Calculations on MoSSe3Ti [P3m1, No. 156] with optB88-vdW (remark: doubtful) yield a density of states within about 0.2 eV of the Fermi level of 0.268 states/eV per atom.

With DFT-LDA, we obtain for S2SnZn [P-6m2, No. 187] (remark: doubtful: it includes the strain energy of another functional's geometry) a formation energy of -0.5 eV per atom.

With WC, we obtain for Sb2FeGaO6 [R3] (-3% biaxial strain in the (0001) plane) a magnetic moment of 0.5 μB per atom.

With GGA-PBEsol, we obtain for C5Hf2Nb2Ti [I4mm, No. 107] (at 6 GPa) a density of states within about 0.2 eV of the Fermi level of 0.276 states/eV per atom.

Calculations on K2NaAlF6 [Fm-3m] (-1% biaxial strain in the (111) plane) with r2SCAN meta-GGA yield an electron effective mass of 0.54 electron masses.

Calculations on CsPbBr2I [P4/mmm] (-0.8% biaxial strain in the (100) plane) with PBE+D3 yield a calculated band gap of 1.3 eV.

Calculations on a sheet of Sb2S3 (-2% biaxial strain in its plane) with GGA-PBE (remark: doubtful) yield a height between the outermost atoms of 6.978 Å.

Calculations on Cu2Mg [I4/mmm, No. 139] with r2SCAN meta-GGA yield a volume of 14 Å³ per atom. When Cu2Mg (Fd-3m) is measured, the volume is 14.42 Å³/atom (diffraction).